cubic VSrO3 in Pm-3m, sheared by +2.25% between the [110] and [001] axes
functional: PBEsol
remark: doubtful: the k-mesh, or the interpolation on it, may be too coarse
magnetic moment per atom: 0.07 μ_B/atom

orthorhombic NiPt in Pmmn, under uniaxial strain of +2% in the [001] direction
functional: LDA
magnetic moment per atom: 0.42 μ_B/atom
expt.: unstrained Ni0.5Pt0.5 (alloy, Fm-3m): saturation moment per atom = 0.22 μB (average moment per atom)

monoclinic Ir4Co4RhHf3 in P2/m
functional: PBEsol
magnetic moment per atom: 0.08 μ_B/atom

orthorhombic CuIrO4 in Cmmm
functional: r2SCAN+rVV10
magnetic moment per atom: 0.24 μ_B/atom

cubic Co in P4_132, biaxially strained by -1.2% in the (001) plane
functional: PBEsol
magnetic moment per atom: 1.60 μ_B/atom
expt.: unstrained Co (hcp, P63/mmc): saturation moment per atom = 1.715 μB (0 K)

cubic PtFeTaTi in F-43m
functional: r2SCAN
magnetic moment per atom: 0.33 μ_B/atom

Mn4Rh4Ir3RuSi4 in P-43m
functional: PBEsol
magnetic moment per atom: 1.16 μ_B/atom

tetragonal BiFeCu in P4/nmm, under uniaxial strain of +1.6% in the [001] direction
functional: LDA
magnetic moment per atom: 0.77 μ_B/atom

cubic CuMn4Te8 in F-43m
functional: PBEsol
magnetic moment per atom: 0.85 μ_B/atom

monoclinic AlCoFe2Sc2 in C2/m, biaxially strained by -2% in the (100) plane
functional: r2SCAN
magnetic moment per atom: 0.63 μ_B/atom

trigonal DyBaO6I in P312
functional: SCAN+rVV10
magnetic moment per atom: 0.56 μ_B/atom

UNiGa5 in P4/mmm
functional: PBEsol
remark: not the ground state; doubtful
magnetic moment per atom: 0.12 μ_B/atom

tetragonal Pd3CoTi8 in P4/mmm
functional: PBEsol
magnetic moment per atom: 0.00 μ_B/atom

Co2Pt3Cu2 in R3m
functional: r2SCAN
magnetic moment per atom: 0.64 μ_B/atom

orthorhombic SnFeAg2S4 in Fmm2
functional: HSE06
magnetic moment per atom: 0.00 μ_B/atom

BaVO3 in Pm-3m, +3% uniaxial strain along [111], other dimensions held
functional: LAK
remark: doubtful
magnetic moment per atom: 0.20 μ_B/atom